Computed values

r²SCAN predicts that cubic La8GaAl7O24 (space group Pm-3m, no. 221) has a bulk modulus K of 211 GPa.

r²SCAN predicts that Ti2CuBi3 (space group P-4m2) has a bulk modulus K of 85 GPa.

r²SCAN predicts that hexagonal Y2Ni12P7 (space group P-6, no. 174) has a bulk modulus K of 185 GPa.

r²SCAN predicts that rock-salt GdP has a bulk modulus K of 85 GPa.

r²SCAN predicts that tetragonal Hf2NbSn (space group P4/mmm, no. 123) has a bulk modulus K of 126 GPa.

r²SCAN predicts that BeTe (space group F-43m) has a bulk modulus K of 59 GPa. Measurements on it find a bulk modulus of 66.8 GPa (zinc blende (B3), powder, 300 K).

r²SCAN gives tetragonal Mg3TaIr4 (space group P4/mmm, no. 123) a bulk modulus K of 193 GPa.

r²SCAN gives tetragonal CaY2SnN (space group P4/mmm, no. 123) a bulk modulus K of 84 GPa.